DFT results

Sc4RhNi2Zn [R-3m, #166] / HSE06 hybrid DFT / V/N 16.7 Å^3/atom
Ta3NbW2Ag2 [Pmm2, #25], at 3 GPa / MACE-MPA-0 (machine-learned potential) / V/N 17.3 Å^3/atom
Zr2Ta5 [I4/mmm, #139] / r2SCAN meta-GGA / V/N 19.5 Å^3/atom
Pt3CuNiAl3 [I4mm, #107] / EAM (force field) (remark: doubtful: it relaxed to a cell whose proportions differ from the given one's by over 8%) / V/N 14.3 Å^3/atom
SrCuFe2F8 [Cmmm, #65] / r2SCAN meta-GGA / V/N 13.6 Å^3/atom
beta-TeO2 [Pbca], +0.8% uniaxial strain along [001] / rev-vdW-DF2 / V/N 15.2 Å^3/atom [lab value: unstrained TeO2 (Pbca): volume 15.36 Å³/atom (diffraction)]
Pt2NiAl3 [R3m] / r2SCAN meta-GGA / V/N 16.4 Å^3/atom
NbMo6Cr [Cmmm, #65] / r2SCAN meta-GGA / V/N 15.4 Å^3/atom
MnO [Cm, #8], at 8 GPa / r2SCAN meta-GGA / V/N 12.1 Å^3/atom [lab value: MnO (Fm-3m) at ambient pressure: volume 10.97 Å³/atom (diffraction)]
Si3Ge5 [R3m, #160] / r2SCAN meta-GGA / V/N 21.7 Å^3/atom
LiAgIn2Sn2Se8 [Imm2, #44] / HSE06 hybrid DFT / V/N 25.7 Å^3/atom
PtCo3 [Pm-3m, #221], (110) in-plane biaxial strain of -1.6% / PET-OMat-S (machine-learned potential) / V/N 11.3 Å^3/atom